Calculated properties

Formula	Symmetry	lab value	Method	Result
Si	P43212	Si (Fd-3m): volume 20.02 Å³/atom (diffraction)	SCC-DFTB (tight binding)	volume 18.0 Å3/atom
Ag2ZnF4	I4/mmm	-	LDA	hole effective mass (harmonic mean over directions) 1.924 m_0